{"compound": "Cr2Se3", "space_group": "R-3", "system": "+1.5% uniaxial strain along [0001]", "method": "DFT (PBEsol)", "mean ε_trans [%]": -0.423}
{"compound": "ordered In0.2Ga0.8As", "space_group": "R3m", "method": "PBE+D3", "cell volume per atom [Å^3/atom]": 24}
{"compound": "RuSe2", "space_group": "Pa-3", "method": "PBE+D3(BJ)", "VRH Poisson's ratio": 0.231, "longitudinal acoustic velocity (polycrystalline average) [km s⁻¹]": 5.910, "speed of sound (shear waves, polycrystal) [km s⁻¹]": 3.495, "Debye temperature (elastic) [K]": 444.5}
{"compound": "NiCu", "space_group": "C2/m", "system": "-2.4% uniaxial strain along [010]", "method": "CHGNet 0.3.0 (machine-learned potential)", "cell volume per atom [Å^3/atom]": 11}
{"compound": "MgCd2ZnO4", "space_group": "P3m1", "system": "+1.2% biaxial strain in the (10-10) plane", "method": "SevenNet-l3i5 (machine-learned potential)", "cell volume per atom [Å^3/atom]": 15}
{"compound": "trigonal Te", "method": "PBE+D3(BJ)", "arithmetic mean of the Voigt and Reuss shear moduli [GPa]": 23.90, "Hill Young's modulus EH [GPa]": 58.81, "total-energy difference E − E_P3221 [meV/atom]": 0.00, "VRH Poisson's ratio": 0.231, "experiment": "shear modulus 16.7 GPa (polycrystal, 298 K), Young's modulus 41.2 GPa (A8), Poisson's ratio 0.33 (hexagonal)"}
{"compound": "Hf3Ta3C4", "space_group": "P3m1", "method": "DFT (PBE)", "electronic density of states near the Fermi level (within about 0.2 eV) [states/eV per atom]": 0.456}
{"compound": "CHfMoN", "space_group": "P3m1", "method": "DFT (PBEsol)", "ΔEf [eV/atom]": -0.7}
{"compound": "TaZr", "space_group": "P-3m1", "method": "PET-OMat-S (machine-learned potential)", "wavenumber of the lowest-lying optical phonon at the Brillouin zone centre (negative if imaginary) [cm⁻¹]": -72.93}
{"compound": "HfVSSe3", "space_group": "P3m1", "method": "PBE+D3(BJ)", "electronic density of states near the Fermi level (within about 0.4 eV) [states/eV per atom]": 0.435, "spin polarization near the Fermi level [%]": 57.08, "largest atomic spin magnetic moment [μB]": 1.152}
{"compound": "BaO6SrTi2", "space_group": "I4mm", "system": "+4.5% uniaxial strain along [100], other dimensions held", "method": "GLLB-SC", "remark": "doubtful", "directional harmonic mean hole mass ⟨1/mh*⟩⁻¹ [m₀]": 1.327}
{"compound": "AgNi2Sn", "space_group": "Pmm2", "method": "DFT (PBEsol)", "cell volume per atom [Å^3/atom]": 14}
{"compound": "Cl2Mg", "space_group": "Pnnm", "method": "DFT (PBEsol)", "arithmetic mean of the Voigt and Reuss shear moduli [GPa]": 22.17, "Hill Young's modulus EH [GPa]": 55.41, "longitudinal acoustic velocity (polycrystalline average) [km s⁻¹]": 5.188, "speed of sound (shear waves, polycrystal) [km s⁻¹]": 2.996, "Debye temperature (elastic) [K]": 357.0}
{"compound": "AgF3Rb", "space_group": "Pm-3m", "system": "-0.5% uniaxial strain along [111]", "method": "DFT (r2SCAN)", "wavenumber of the lowest-lying optical phonon at the Brillouin zone centre (negative if imaginary) [cm⁻¹]": 77.56}
{"compound": "ordered Na0.5Li2.5Sb", "space_group": "P3m1", "method": "DFT (r2SCAN)", "cell volume per atom [Å^3/atom]": 21}
{"compound": "ordered Sn0.3Si0.7", "space_group": "R3m", "system": "+1.5% biaxial strain in the (0001) plane, other dimensions held", "method": "MACE-MPA-0 (machine-learned potential)", "strain energy [meV/atom]": 5.792, "mean biaxial stress (tension positive) [GPa]": 2.429}
{"compound": "MgN2Si", "space_group": "R3m", "method": "DFT (PBE)", "cell volume per atom [Å^3/atom]": 11}
{"compound": "wolframite-type NiO4W", "system": "-3% biaxial strain in the (100) plane, other dimensions held", "method": "DFT (PBEsol)", "largest atomic spin magnetic moment [μB]": 1.466, "mean biaxial stress (tension positive) [GPa]": -15.06, "experiment": "unstrained NiO4W (P2/c): ordered moment 2.25 μB (single crystal, for Ni, single-crystal neutron diffraction)"}
{"compound": "As2GeS2Te2", "space_group": "I-4m2", "method": "DFT (r2SCAN)", "electronic density of states near the Fermi level (within about 0.2 eV) [states/eV per atom]": 0.328}
{"compound": "Co3Ge2Hf3Si", "space_group": "P-62m", "method": "PW91", "remark": "doubtful: it includes the strain energy of another functional's geometry", "ΔEf [eV/atom]": -0.7}
{"compound": "Al2PAs", "space_group": "P-4m2", "method": "MACE-MPA-0 (machine-learned potential)", "K0 [GPa]": 92}
{"compound": "Ge4NiPt3Ti4", "space_group": "R3m", "system": "+1.5% biaxial strain in the (0001) plane", "method": "DFT (PBEsol)", "cell volume per atom [Å^3/atom]": 17}
{"compound": "MoSeTe", "space_group": "R3m", "method": "PBE+D3(BJ)", "computed electronic band gap [eV]": 0.6}
{"compound": "ordered W0.5Mo0.5O3", "space_group": "Imma", "method": "DFT (PBEsol)", "ΔEf [eV/atom]": -2.1}